Simulation summary

With r²SCAN, we obtain for the (001) surface plane of Fe<sub>2</sub>Co<sub>4</sub>NiBe in No. 123 a surface energy σ of 2.6 J/m2. Calculations on RhSCl in P63mc (carriers: electrons) with HSE06 yield a smallest principal electron effective mass (HSE06) of 1.06 m0, a HSE06 electron effective mass along the heaviest direction of 2.32 m0, an assured HSE06 electron DOS effective mass of 1.97 m0, an n-type Fermi surface complexity factor N<sub>v</sub>*K* from HSE06 of 4.2, an assured electron complexity factor (HSE06) of 2.9 and a min[E<sub>CB2</sub>(k) − E<sub>CB1</sub>(k)] for k near the CBM (HSE06) of 0.13 eV. Calculations on Zn3HfO5 in Pnma with r²SCAN yield a formation energy from the elements of -2.3 eV atom⁻¹. Calculations on Mn<sub>3</sub>PdC in No. 221 with r²SCAN yield a formation energy from the elements of -0.2 eV atom⁻¹. Calculations on Cs<sub>5</sub>BaMg<sub>6</sub>Mn<sub>6</sub>Bi<sub>12</sub> in No. 25 with r²SCAN yield a site magnetic moment (max.) of 4.38 μB, a μ_0M_s of 0.29 T, an absolute DOS spin polarization at E<sub>F</sub> of 100 % and a magnetic energy difference ΔE = E<sub>other</sub> − E<sub>FM</sub> (lowest-energy other order) of 54 meV per magnetic atom. Calculations on Sc<sub>4</sub>Si in No. 15 with r²SCAN yield a volume of 22 Å³/atom. With r²SCAN, we obtain for Ba<sub>5</sub>C<sub>2</sub>F<sub>2</sub> in No. 11 a formation energy from the elements of -1.4 eV atom⁻¹. With r2SCAN+rVV10, we obtain for copper aluminum ditelluride in No. 122 a shear elastic modulus of 27 GPa and an elastic modulus (E) of 70 GPa. With r²SCAN, we obtain for YThAu<sub>2</sub>AlSn in No. 115 a volume of 26 Å³/atom. As measured, MgTe (phase not stated) has a cohesive energy of 2.86 eV per atom (heats of formation). As measured, MgTe (wurtzite, P63mc) has a density of 3.85 g/cm³. Calculations on NiAs-type magnesium telluride in No. 194 with r2SCAN+rVV10 yield a density ρ of 4.85 g/cm³ and a cohesive energy of 3.17 eV atom⁻¹. Calculations on yttrium oxycyanamide in No. 69 with r²SCAN yield a magnetization M of 0.0 μB/atom. Calculations on FeF3 in P6322 with r2SCAN+U yield a largest altermagnetic band splitting of 0.29 eV, an average altermagnetic (AM) splitting of opposite-spin bands of 0.034 eV and an energy by which the lowest altermagnetic ordering is favored over its best non-AM competitor of 37.2 meV per magnetic atom. With r²SCAN, we obtain for SrMo<sub>8</sub>O<sub>12</sub> in No. 128 a magnetization M of 0.0 μB/atom. With r²SCAN, we obtain for Ca<sub>2</sub>RhSi in No. 63 a volume of 22 Å³/atom. With r²SCAN, we obtain for BaHf5Sn3 in C2/m a magnetization M of 0.0 μB/atom. Measurements on TiSe2 (P-3m1) find a volume of 21.80 Å³/atom (diffraction). Calculations on 1T-titanium diselenide (NM calculation) with r2SCAN+rVV10 yield a volume of 22 Å³/atom. Calculations on Ni<sub>2</sub>CoS<sub>6</sub> in No. 147 with r²SCAN yield a magnetization M of 0.0 μB/atom. Calculations on TaSi in No. 15 with r²SCAN yield a volume of 15 Å³/atom. With PBEsol, we obtain for Fe<sub>3</sub>Zn in No. 194 a density ρ of 8.64 g/cm³, an energy relative to competing phases of 94 meV per atom and a D(E<sub>F</sub>) of 1.22 per eV per atom. Calculations on Mg3AgSb3 in Cm with r2SCAN+rVV10 yield a density ρ of 5.17 g/cm³, an energy relative to competing phases of 25 meV per atom, a cohesive energy of 2.76 eV atom⁻¹ and a D(E<sub>F</sub>) of 0.08 per eV per atom. With r2SCAN+rVV10, we obtain for CoMnSe3 in C2/m a volume of 18 Å³/atom. Calculations on CuAgGe in Pnma with r²SCAN yield a theoretical energy band gap of 0.0 eV. Calculations on Sc<sub>2</sub>VON<sub>2</sub> in No. 164 with the RPA on formation and cohesion (on r2SCAN's orbitals) yield a RPA energy of formation ΔE<sub>f</sub> of -2.17 eV atom⁻¹. With r²SCAN, we obtain for Ti<sub>6</sub>Ge in No. 157 (remark: the magnetic order is undecided) a magnetization M of 0.1 μB/atom. Calculations on Mg<sub>2</sub>ScTi<sub>2</sub>VN<sub>6</sub> in No. 156 with PBEsol yield a volume of 10 Å³/atom. With HSE06, we obtain for Ba<sub>3</sub>Nb<sub>2</sub>Re<sub>2</sub>O<sub>12</sub> in No. 224 a volume of 14 Å³/atom. Calculations on the (10-10) surface plane of sodium orthovanadate in No. 186 with r²SCAN yield a surface energy σ of 0.4 J/m2. Calculations on the (001) surface plane of NaTlBr<sub>4</sub> in No. 19 with r2SCAN+rVV10 (remark: perhaps lowered by a distortion) yield a surface energy σ of 0.2 J/m2. With r²SCAN, we obtain for skutterudite BaFe<sub>4</sub>Sb<sub>12</sub> a volume of 23 Å³/atom. Calculations on MnCo<sub>3</sub>Al<sub>2</sub> in No. 123 with r²SCAN yield a shear elastic modulus of 124 GPa and an elastic modulus (E) of 304 GPa. With r²SCAN, we obtain for CuSc<sub>3</sub>O<sub>5</sub> in No. 11 a volume of 12 Å³/atom. In the lab, Mg2GeO4 (Fd-3m) shows a volume of 10.01 Å³/atom (diffraction). With r²SCAN, we obtain for magnesium orthogermanate in No. 74 (NM calculation) a volume of 10 Å³/atom.